wurtzite ZnSe (P63mc), +0.75% biaxial strain in the (0001) plane
functional: PET-MAD-S 1.6 (machine-learned potential)
volume per atom: 23.0 A^3/atom
observed: unstrained ZnSe (P63mc): volume = 22.39 Å³/atom (diffraction)

Fe5Pt2Ni3 (P2/m), at 4 GPa
functional: PET-OMat-S (machine-learned potential)
volume per atom: 11.7 A^3/atom

rhombohedral PbZnS2 (R-3m, No. 166)
functional: PET-OMAD-S (machine-learned potential)
volume per atom: 20.3 A^3/atom

CaTiO2S (P4/mmm)
functional: r2SCAN
volume per atom: 14.8 A^3/atom